{"formula": "MnTiF5", "sg": "P-1", "xc": "HSE06", "calculated minimum direct band gap [eV]": 3.41}
{"formula": "hexagonal Ge2Sb2Te5", "sg": "P-3m1", "xc": "HSE06", "calculated minimum direct band gap [eV]": 0.66, "measured": "optical gap 0.5 eV (hexagonal)"}
{"formula": "cubic ruthenium diselenide", "xc": "HSE06", "calculated minimum direct band gap [eV]": 1.40}
{"formula": "half-Heusler lithium zinc arsenide", "xc": "r2SCANh", "calculated minimum direct band gap [eV]": 1.72, "ρ [g/cm^3]": 4.75, "formation energy with respect to competing phases [meV/atom]": -124, "measured": "band gap 1.51 eV, density 4.58 g/cm³ (zincblende)"}
{"formula": "vacancy-ordered double perovskite Cs2SnBr6", "sg": "Fm-3m", "xc": "HSE06", "calculated minimum direct band gap [eV]": 2.17}
{"formula": "BaSbBr", "sg": "Pnma", "xc": "HSE06", "calculated minimum direct band gap [eV]": 1.21}
{"formula": "CsPaS3", "sg": "P63/mmc", "xc": "HSE06", "calculated minimum direct band gap [eV]": 2.07}
{"formula": "monoclinic TlMnF₄", "sg": "C2/c, No. 15", "xc": "r2SCAN+U+rVV10", "calculated minimum direct band gap [eV]": 1.97}
{"formula": "cubic perovskite sodium magnesium fluoride", "xc": "HSE06", "calculated minimum direct band gap [eV]": 8.72, "ρ [g/cm^3]": 2.90, "formation energy with respect to competing phases [meV/atom]": 44, "measured": "NaMgF3 (neighborite, perovskite type, Pcmn, Pnma): density 3.058 g/cm³ (X-ray density)"}
{"formula": "monoclinic Tm₂SeS₂", "sg": "C2, No. 5", "xc": "HSE06", "remark": "4f levels left out", "calculated minimum direct band gap [eV]": 3.32}
{"formula": "rhombohedral Be₂TiO₄", "sg": "R3̄, No. 148", "xc": "HSE06", "calculated minimum direct band gap [eV]": 5.71, "ρ [g/cm^3]": 3.16, "formation energy with respect to competing phases [meV/atom]": 81}
{"formula": "KBiO2", "sg": "Fdd2", "xc": "HSE06", "calculated minimum direct band gap [eV]": 3.67}
{"formula": "CuAsF6", "sg": "R-3m", "xc": "HSE06", "calculated minimum direct band gap [eV]": 3.20}
{"formula": "SrAg2SiS4", "sg": "I222", "xc": "HSE06", "calculated minimum direct band gap [eV]": 2.14}
{"formula": "half-Heusler YPdBi", "sg": "F-43m", "xc": "HSE06", "calculated minimum direct band gap [eV]": 0.33, "measured": "band gap 0.1 eV (4.6 K, scanning tunnelling spectroscopy)"}
{"formula": "RaSrSn", "sg": "Pnma", "xc": "HSE06", "calculated minimum direct band gap [eV]": 0.45}